MoFe2Pt3 [P4/mmm] | PET-OMat-S (machine-learned potential) | volume: 14.5 Å³/atom
O₄Pb₃ [P4₂/mbc, #135], substitutional phosphorus impurity at the oxygen site (site 2 of 2), 1-in-16 replacement | r²SCAN | calculated largest Eg near the Fermi energy: 0.685 eV | calculated gap between the highest occupied and lowest unoccupied levels: 0.685 eV [measured: undoped O4Pb3 (P42/mbc): band gap 2.1 eV (powder, optical)]
AlIrMgTi [F-43m, #216] | v2-sregTM | calculated largest Eg near the Fermi energy: 1.010 eV | calculated gap between the highest occupied and lowest unoccupied levels: 1.010 eV
N₄Ti₂VZr [F222, #22] | r2SCAN-L | mean density of states in a window of roughly ±0.4 eV centred on EF: 0.429 states/eV per atom | maximum site-projected spin moment: 1.673 μB
Ca₃Mg₄ [P6₃/m, #176], neutral calcium vacancy defect, supercell of 28 atoms, under magnesium-rich conditions | LDA (remark: doubtful: it includes the strain energy of another functional's geometry) | E_form: 0.92 eV
BaMn2PAs [I4mm], (100) surface, 3.8 Å film | HSE (remark: doubtful) | workfunction: 3.73 eV
CaP₂Zr, thin (11-20)-oriented layer, film thickness ~9 Å, plane indexed on the ordered lattice, Cd replacing the outermost Ca atoms | HSE12s+SOC | calculated minimum direct band gap: 0.327 eV
InBiSe2 [R-3m], (10-10) surface, 3.7 Å film | GGA-PBEsol | surface formation energy: 0.48 J m-2
Bi₂MgSn(110) surface [I-42d, #122], 7.1-Å-thick slab | HSE | calculated minimum direct band gap: 0.680 eV
CuPd₂Sn₄(10-11) surface [R-3m, #166], 7.4-Å-thick slab | PET-OMat-S (machine-learned potential) | surface formation energy: 0.59 J m-2
Ag₂AlFe₂Ga₃Rh₈ [I4/mmm, #139] | GGA-PBEsol | mean density of states in a window of roughly ±0.4 eV centred on EF: 0.611 states/eV per atom | DOS spin polarization near EF: -5.27 % | isotropic shear modulus μ (Hill approximation): 72.07 GPa | polycrystalline Young's modulus (Hill): 194.0 GPa | highest zone-center phonon frequency of the computed cell: 327.9 cm⁻¹ | maximum site-projected spin moment: 3.196 μB
Ni₅Pd₃ [Cmmm, #65] | MACE-MPA-0 (machine-learned potential) | volume: 12.7 Å³/atom